DFT results

Fe2MgO6S2Sr4 (P-4m2, tetragonal) by r2SCAN (remark: without LO-TO splitting) -> highest phonon wavenumber at q = 0 (without LO–TO splitting) 628 cm⁻¹
post-perovskite CaIrO3 by r2SCAN (remark: without LO-TO splitting) -> highest phonon wavenumber at q = 0 (without LO–TO splitting) 650 cm⁻¹; vs experiment: highest zone-centre phonon = 712 cm⁻¹ (powder, Raman spectroscopy)
Ag2BaF8Ru (P2/m, monoclinic) by r2SCAN (remark: without LO-TO splitting) -> highest phonon wavenumber at q = 0 (without LO–TO splitting) 571 cm⁻¹
GeHfMoO6 (P42nm, tetragonal) by r2SCAN+U (remark: has imaginary modes; without LO-TO splitting) -> highest phonon wavenumber at q = 0 (without LO–TO splitting) 814 cm⁻¹
Th3P4 (I-43d) by r2SCAN (remark: without LO-TO splitting) -> highest phonon wavenumber at q = 0 (without LO–TO splitting) 301 cm⁻¹
In4SeS3 (Pmn21) by r2SCAN+rVV10 (remark: has imaginary modes; without LO-TO splitting) -> highest phonon wavenumber at q = 0 (without LO–TO splitting) 337 cm⁻¹
D019 Co3W by r2SCAN (remark: without LO-TO splitting) -> highest phonon wavenumber at q = 0 (without LO–TO splitting) 300 cm⁻¹
IrMnSnTi (F-43m, cubic) by r2SCAN (remark: without LO-TO splitting) -> highest phonon wavenumber at q = 0 (without LO–TO splitting) 223 cm⁻¹
MgTe3Zn2 (Cc, monoclinic) by r2SCAN+rVV10 (remark: without LO-TO splitting) -> highest phonon wavenumber at q = 0 (without LO–TO splitting) 267 cm⁻¹
CaVSb2O8 (Cmmm) by r2SCAN+U (remark: without LO-TO splitting) -> highest phonon wavenumber at q = 0 (without LO–TO splitting) 783 cm⁻¹
VPt (P4/mmm) by r2SCAN (remark: without LO-TO splitting) -> highest phonon wavenumber at q = 0 (without LO–TO splitting) 228 cm⁻¹
FeSi64 (P-43m, cubic) by r2SCAN (remark: without LO-TO splitting) -> highest phonon wavenumber at q = 0 (without LO–TO splitting) 515 cm⁻¹